DFT results

With GGA-PBEsol, we obtain for a (101) slab of Ag9Cu [P4/mmm] (8.5 Å slab) a γ_surf of 1.25 J m-2.
Calculations on a (010) slab of Ir5PtSc6 [Cmmm] (19.9 Å slab) with HISS yield a N(E) within ~0.2 eV of EF of 0.429 states/eV per atom.
With PET-OMAD-S (machine-learned potential), we obtain for a (10-10) slab of Au5Ba [P6/mmm] (12.0 Å slab) a γ_surf of 1.06 J m-2.
With r2SCAN+D3(BJ), we obtain for Ti substituting for Hf in ScHfTe4 [P2/m] (1 in 4) a N(E) within ~0.4 eV of EF of 0.364 states/eV per atom.
With AM05, we obtain for Br2Cl4CsRbRu [I-4m2] an enthalpy of formation of -1.33 eV atom⁻¹.
With optB88-vdW, we obtain for a neutral B interstitial (B_i) in Pd7Rh [Fm-3m] (supercell size: 32 atoms) a N(E) within ~0.4 eV of EF of 1.550 states/eV per atom.
Calculations on MgRh2Ta [I4/mmm] with PET-OMAD-S (machine-learned potential) (remark: without LO-TO splitting) yield a highest optical phonon frequency at Γ of 324 1/cm.
Calculations on a (10-10) slab of Co2RuSc3Sn3 [P-62m] (19.2 Å slab) with r2SCAN meta-GGA (remark: doubtful: it includes the strain energy of another functional's geometry) yield a γ_surf of 1.59 J m-2.
Calculations on the (100) surface of FePdNi [I4mm] (3.9 Å film) with r2SCAN meta-GGA yield an electron work function of 4.28 eV.
With SG4, we obtain for BiCY3 [P4/mbm] a N(E) within ~0.2 eV of EF of 0.666 states/eV per atom.
With r2SCAN meta-GGA, we obtain for Sb substituting for Sn in TiSnTe4 [I-4] (1 in 5) a substitution energy E_sub of 0.73 eV.
With DSH, we obtain for a neutral Br interstitial in Cs2NaAsBr6 [Fm-3m] (30-atom cell) (remark: doubtful) a calculated widest DOS gap near the Fermi level EF of 2.958 eV.
With optB88-vdW, we obtain for a (101) slab of RhRuZr4 [P4/mmm] (6.2 Å slab) an electron work function of 3.19 eV.
Calculations on Mn substituting for Ag in NaAg3TiTe4 [P-43m] (1 in 12) with MS1 yield a net spin magnetisation per cell of 4 μ_B and a highest spin magnetic moment among all atomic sites of 4.185 μ_B.
Calculations on the neutral Zn vacancy (VZn) (8-fold site) in RhZn4Zr5 [P4/mmm] (supercell size: 40 atoms) with r2SCAN meta-GGA yield a N(E) within ~0.4 eV of EF of 0.614 states/eV per atom.
With r2SCAN meta-GGA, we obtain for a neutral Al-on-Ga antisite (AlGa) (site 2 of 3) in AlGa3InP5 [P1] (supercell size: 40 atoms) an average outward displacement of the defect's nearest neighbors of 0.001 Å and a maximum change in position of a host atom of 0.004 Å.
With r2SCAN+D3(BJ), we obtain for Sn substituting for Ti in L12 TiPt3 [Pm-3m] (12.5% Sn) a N(E) within ~0.4 eV of EF of 0.596 states/eV per atom.
Calculations on C9Mo8Sr [R3m] (widely separated impurity pair) with r2SCAN meta-GGA yield a N(E) within ~0.4 eV of EF of 0.454 states/eV per atom.
Experimentally, Cu2O (cuprite, Pn-3m) has an electron affinity of 3.2 eV. With r2SCAN meta-GGA, we obtain for a (311) slab of cuprite cuprous oxide (6.4 Å slab) an electron affinity (EA) of 4.04 eV.
Calculations on the (10-10) surface of NaLuO2 [R-3m] (9.5 Å film) with GGA-PBEsol yield an electron affinity (EA) of 2.42 eV.
With TASK, we obtain for a neutral vanadium-on-Ti antisite (site 2 of 2) in C5Ti3V2 [C2/m] (supercell size: 30 atoms) a N(E) within ~0.4 eV of EF of 0.356 states/eV per atom.
Calculations on the neutral Hf vacancy (VHf) in CHfSbZr [P-3m1] (supercell size: 32 atoms) with HSE06 hybrid DFT yield a N(E) within ~0.4 eV of EF of 0.401 states/eV per atom.
Calculations on C3Ta2W [I4/mmm] with r2SCAN+rVV10+SOC yield a calculated bandgap energy of 0.00 eV.
With PET-MAD-S 1.6 (machine-learned potential), we obtain for the neutral N vacancy (VN) (site 4 of 4) in N8TiZr7 [P4/mmm] (32-atom host supercell, chemical potentials taken from the elemental phases) a formation energy E_f of 3.02 eV.
With r2SCAN+rVV10, we obtain for Co2Ir3Ru2 [C2/m] a cell volume per atom of 13.1 Å^3/atom.
Calculations on F at the O position (FO) (site 2 of 4) in Ba2CoO7Si2 [C2/c] (1 in every 28 substituted) with r2SCAN+rVV10 yield a net spin magnetisation per cell of 11 μ_B and a highest spin magnetic moment among all atomic sites of 2.559 μ_B.
Calculations on Cd2Hg2MgS5 [Imm2] with GGA-PBEsol (remark: without LO-TO splitting) yield a highest optical phonon frequency at Γ of 348 1/cm.
Calculations on Ag3Fr4NaS4 [C2/m] with HSE06 hybrid DFT yield a calculated bandgap energy of 2.55 eV.
Calculations on the neutral Mo vacancy (VMo) (next to 6 Nb and 2 Ta) in Mo4Nb3Ta [Pmmm] (32-atom host supercell, chemical potentials taken from the elemental phases) with OFR2 (remark: doubtful: it includes the strain energy of another functional's geometry) yield a formation energy E_f of 3.29 eV.
With r2SCAN+rVV10, we obtain for Cu substituting for Si in hexagonal WSi2 [P6222] (1 in 18) a calculated highest occupied to lowest unoccupied eigenvalue gap of 0.000 eV.
With r2SCAN meta-GGA, we obtain for Sb at the S position (SbS) (site 1 of 3) in hexagonal gallium(III) sulfide (1 in every 18 substituted) (remark: doubtful: the moment doesn't fit the electron count, so bands are partly filled on this k-mesh) a net spin magnetisation per cell of 0.875 μ_B and a highest spin magnetic moment among all atomic sites of 0.241 μ_B.
Calculations on Cd4MgO5 [I4/mmm] with HSE06 hybrid DFT yield a calculated minimum direct band gap of 2.299 eV.